{"compound": "Cr2F5", "space_group": "P-1", "experiment": "Cr2F5 (C2/c): volume = 12.87 Å³/atom (diffraction)", "method": "PBE", "volume [Å³/atom]": 14.5}
{"compound": "cubic perovskite SrTaO3", "space_group": "Pm-3m", "method": "PBEsol", "density [g/cm³]": 8.11, "states at Fermi level [per eV per atom]": 0.22}
{"compound": "MnV2O5", "space_group": "P1", "method": "r²SCAN+U", "net magnetic moment [μB/atom]": 0.88}
{"compound": "BaCrHO2", "space_group": "Cm, #8", "method": "r2SCAN", "largest atomic moment [μB]": 2.19, "magnetisation [T]": 0.00, "lead of parallel spins over the best other order [meV per magnetic atom]": -172}
{"compound": "Li2RbS4Sb", "space_group": "I-42m, #121", "method": "r2SCAN", "density [g/cm³]": 2.88, "energy above competing phases [meV/atom]": 8, "cohesive energy [eV/atom]": 3.30}
{"compound": "magnesium tetraphosphide (MgP4)", "space_group": "P41212, #92", "method": "r2SCAN", "net magnetic moment [μB/atom]": 0.00}
{"compound": "Li3Mn3Ni2O8", "space_group": "R-3m, #166", "method": "r²SCAN+rVV10", "density [g/cm³]": 5.01, "energy above competing phases [meV/atom]": 78, "cohesive energy [eV/atom]": 4.90}
{"compound": "F27Ti7", "space_group": "C2, #5", "method": "r²SCANh", "volume [Å³/atom]": 19.9}
{"compound": "Ca4Gd3I17", "space_group": "Cm", "system": "U: 5, valence: 3", "method": "r²SCAN+U, with Gd³⁺ and U = 5 eV", "position of the highest filled 4f level by r2SCAN+U [eV]": -7.5, "position of the lowest empty 4f level by r2SCAN+U [eV]": 4.0}
{"compound": "CCa3Te", "space_group": "Pm-3m, #221", "method": "r²SCAN+rVV10", "density [g/cm³]": 3.47, "energy above competing phases [meV/atom]": 158, "cohesive energy [eV/atom]": 4.08, "states at Fermi level [per eV per atom]": 0.11}
{"compound": "Na2O6TiU", "space_group": "R3, #146", "method": "r2SCAN", "density [g/cm³]": 5.31, "energy above competing phases [meV/atom]": 27, "cohesive energy [eV/atom]": 5.89}
{"compound": "titanium dioxide (TiO2)", "space_group": "I4/mmm, #139", "experiment": "TiO2 (phase not stated): band gap = 3.0 eV (298 K)", "method": "r²SCANh", "calculated band gap [eV]": 2.92}
{"compound": "CrMnO6Ti2", "space_group": "P1, #1", "method": "r²SCAN+U", "largest atomic moment [μB]": 4.11, "magnetisation [T]": 0.11, "lead of parallel spins over the best other order [meV per magnetic atom]": -55}
{"compound": "LiCd2AlS4", "space_group": "I-42m", "method": "HSEsol", "calculated least direct gap [eV]": 3.37, "density [g/cm³]": 3.66}
{"compound": "NiSc5Sn3", "space_group": "P63/mcm, #193", "method": "r2SCAN", "density [g/cm³]": 5.48, "energy above competing phases [meV/atom]": 25, "cohesive energy [eV/atom]": 4.53, "states at Fermi level [per eV per atom]": 0.66}
{"compound": "CuP4Sc2Ti2", "space_group": "P-6m2, #187", "method": "r2SCAN", "formation energy [eV/atom]": -1.26}
{"compound": "AlB4Np", "space_group": "Pbam, #55", "method": "r2SCAN", "formation energy [eV/atom]": -0.47}
{"compound": "AgCsO", "space_group": "Cmcm, #63", "experiment": "AgCsO (KAgO type, I-4): density = 5.26 g/cm³ (X-ray density)", "method": "r2SCAN", "density [g/cm³]": 4.74, "cohesive energy [eV/atom]": 2.96}
{"compound": "Ca2I6Th", "space_group": "P21/m, #11", "method": "r²SCAN+rVV10", "density [g/cm³]": 5.06, "energy above competing phases [meV/atom]": 31, "cohesive energy [eV/atom]": 3.78}
{"compound": "Cl6MnMo", "space_group": "P1, #1", "method": "r²SCAN+U+rVV10", "remark": "the magnetic order is undecided", "largest atomic moment [μB]": 4.44, "magnetisation [T]": 0.00, "lead of parallel spins over the best other order [meV per magnetic atom]": 0.0}
{"compound": "GaNaTe2", "space_group": "I4/mcm, #140", "method": "PBE", "net magnetic moment [μB/atom]": 0.00}
{"compound": "cesium calcium chloride (CsCaCl3)", "space_group": "Cmcm, #63", "experiment": "CsCaCl3 (Pm-3m): density = 2.9 g/cm³", "method": "r²SCAN+rVV10", "density [g/cm³]": 3.06, "energy above competing phases [meV/atom]": 29, "cohesive energy [eV/atom]": 4.05}
{"compound": "In3SbSeS2", "space_group": "Pmm2", "method": "HSE06", "calculated band gap [eV]": 0.93}
{"compound": "BiHSr2", "space_group": "P4/mmm, #123", "method": "r²SCAN+rVV10", "volume [Å³/atom]": 30.9}